DFT (r2SCAN) gives MnPt3 (P4/mmm) (+2.4% biaxial strain in the (001) plane) a density of states within about 0.4 eV of the Fermi energy of 0.886 states/eV per atom, a largest atomic spin magnetic moment of 3.949 μB and an average of the two in-plane principal stresses (tension taken as positive) of 5.918 GPa. As measured, unstrained MnPt3 (Pm-3m) has an ordered moment of 3.6 μB (for Mn, 77 K, neutron diffraction with magnetization).
hybrid DFT (HSE06) predicts that Nb6CuP2 (P-62m, No. 189) has a lowest ω_opt(Γ) (< 0 if imaginary) of -81.17 cm-1.
SCAN gives GeSe3 (P21/m) (remark: doubtful: it includes the strain energy of another functional's geometry) a ΔHf of 0.0 eV/atom.
r²SCAN+rVV10 gives tin monoxide (Pca2_1, No. 29) (+3% uniaxial strain parallel to [100]) a V/N of 19 Å³/atom. As measured, unstrained SnO (P4/nmm) has a volume of 17.48 Å³/atom (diffraction).
vdW-DF2 predicts that Sc2Si4O11 (P-1) has a calculated energy band gap of 4.2 eV.
DFT (r2SCAN) gives tantalum carbide (P-62m, No. 189) (at the lattice parameters of TaN) a density of states within about 0.2 eV of the Fermi energy of 0.596 states/eV per atom.
PET-OMAD-S (machine-learned potential) gives SnCd5SeTe5 (Cm) a lowest ω_opt(Γ) (< 0 if imaginary) of 31.29 cm-1.
DFT (PBEsol) gives VWFe4 (F-43m) a lowest ω_opt(Γ) (< 0 if imaginary) of 54.20 cm-1.
DFT (PBEsol) predicts that Sc5SeO4 (R-3m) has a second-order elastic constant C33 of 254.4 GPa, a second-order elastic constant C44 of 102.2 GPa, a νH of 0.261, a longitudinal sound velocity vl (polycrystalline) of 7.502 km s⁻¹, an isotropic aggregate VS of 4.268 km s⁻¹ and a Debye temperature (elastic) of 611.7 K.
DFT (PBEsol) gives CoNi4Cu3 (P2/m, No. 10) ((001) biaxial strain, ε = +2%) a unit-cell parameter a of 4.384 angstrom, a b lattice parameter of 2.508 angstrom, a lattice parameter c of 8.003 angstrom, a mass density of 9.139 g cm⁻³, an avg. NN distance rNN of 2.441 angstrom and a shortest center-to-vertex distance in the Co coordination polyhedron of 2.412 angstrom.
BEEF-vdW gives ordered Rb1.5K0.5CuP (Pm, No. 6) a me* of 0.31 m0.
DFT (PBEsol) predicts that ordered CoAsTe0.75Se0.25 (R3, No. 146) (at the lattice parameters of Ir4As4Te3Se) has a calculated smallest direct gap of 0.496 eV.
DFT (r2SCAN) gives D019 MoCo3 (under biaxial strain of +1% in the (0001) plane, other dimensions fixed) a density of states within about 0.2 eV of the Fermi energy of 0.689 states/eV per atom, a DOS spin polarization near EF of 18.42 % and a largest atomic spin magnetic moment of 0.878 μB.
DFT (PBEsol) predicts that YPt2Ni (P4/mmm, No. 123) has a ΔHf of -0.8 eV/atom.
hybrid DFT (HSE06) gives beta-quartz germanium dioxide (P6_222, No. 180) a V/N of 16 Å³/atom. Experimentally, GeO2 (P42/mnm) has a volume of 9.26 Å³/atom (diffraction).
r²SCAN+D3(BJ) predicts that C22H14N2 (P2_1/c, No. 14) (under 1.5 GPa pressure) has a unit-cell parameter a of 9.085 angstrom, a lattice parameter c of 14.79 angstrom, a mass density of 1.598 g cm⁻³, an avg. NN distance rNN of 1.156 angstrom, a shortest center-to-vertex distance in the N coordination polyhedron of 1.010 angstrom and a distance from N to its farthest first-shell neighbor of 1.010 angstrom.